{"compound": "MgCuAl2", "space_group": "Cmcm", "measured": "a = 4.012, b = 9.265, c = 7.124 Å (diffraction, on the paper's own axes)", "method": "GGA-PBEsol", "lattice parameter a [Å]": 3.959, "cell length b [Å]": 9.224, "length of lattice vector c [Å]": 7.115, "density ρ [g/cm³]": 3.626, "⟨dNN⟩ [Å]": 2.531, "minimum atomic pair distance r_min [Å]": 2.497}
{"compound": "potassium yttrium tetrafluoride(11-20) slab", "space_group": "R-3m, no. 166", "system": "4.0 Å film", "method": "GGA-PBEsol", "IP [eV]": 7.86}
{"compound": "Cs6Cu2SO", "space_group": "P-3m1, no. 164", "method": "SevenNet-l3i5 (machine-learned potential)", "atomic volume [A^3/atom]": 49.2}
{"compound": "SbIn2Bi3", "space_group": "P-6m2", "system": "Ge substituting for In, 1 in 8", "method": "r2SCAN meta-GGA", "electronic density of states near the Fermi level (within about 0.4 eV) [states/eV per atom]": 0.540}
{"compound": "SnSSe", "space_group": "P-3m1", "system": "Ta substituting for Sn, under -0.8% of biaxial strain in the (0001) plane (on the ordered crystal's own axes), 25% Ta", "method": "r²SCAN+D3(BJ)-ATM", "remark": "doubtful: the moment doesn't fit the electron count, so bands are partly filled on this k-mesh", "total spin magnetic moment of the cell [μ_B]": 0.714, "largest local spin magnetic moment μ_spin [μ_B]": 0.422}
{"compound": "Mg3HgSTe3(11-20) slab", "space_group": "P3m1, no. 156", "system": "11.1 Å film", "method": "GGA-PBEsol", "IP [eV]": 5.35}
{"compound": "Al2NP", "space_group": "R3m, no. 160", "system": "neutral interstitial N, under -1.5% of biaxial strain in the (0001) plane (on the ordered crystal's own axes), 28-atom cell, from the pure elements", "method": "DFT-LDA", "remark": "doubtful: it includes the strain energy of another functional's geometry", "defect formation enthalpy ΔHf [eV]": -0.72}
{"compound": "germanium(111) slab", "system": "13.3 Å film, hydrogen-capped", "method": "r2SCAN meta-GGA", "IP [eV]": 4.61}
{"compound": "sodium bismuthide(110) slab", "space_group": "Fm-3m, no. 225", "system": "8.1 Å film", "method": "GGA-PBE", "WF [eV]": 3.60}
{"compound": "ordered Sr0.25Ca0.75F2", "space_group": "Pm-3m, no. 221", "system": "O atom occupying a F lattice site, 12.5% O", "method": "r2SCAN meta-GGA", "remark": "doubtful", "largest local spin magnetic moment μ_spin [μ_B]": 0.729}
{"compound": "β-tin nitride", "system": "Al atom occupying a Sn lattice site, 1 in 12", "method": "r2SCAN meta-GGA", "lattice parameter a [Å]": 8.804, "length of lattice vector c [Å]": 3.402, "average nearest-neighbor distance at the 4-coordinate dopant site [Å]": 1.889, "lattice volume change on a per-atom basis [%]": -2.167}
{"compound": "Ga2PSb", "system": "(11-20) film, about 8 Å thick, with Bi for the outermost Sb", "method": "DFT-LDA", "calculated Eg [eV]": 0.93}
{"compound": "FePtNi", "space_group": "P3m1", "method": "GGA-PBEsol", "bulk modulus B0 [GPa]": 230}
{"compound": "calcium zirconate", "space_group": "P3m1, no. 156", "system": "under +2% of biaxial strain in the (0001) plane (on the ordered crystal's own axes)", "method": "vdW-DF", "calculated largest gap near EF [eV]": 3.641, "calculated highest occupied to lowest unoccupied eigenvalue gap [eV]": 3.641}
{"compound": "MgHgZnTe3", "space_group": "P3m1", "system": "(11-20) surface, 9.0 Å film", "method": "GGA-PBE", "IP [eV]": 5.28}
{"compound": "TiNb2Al8", "space_group": "C2/m, no. 12", "method": "GGA-PBE", "E_f [eV/atom]": -0.34}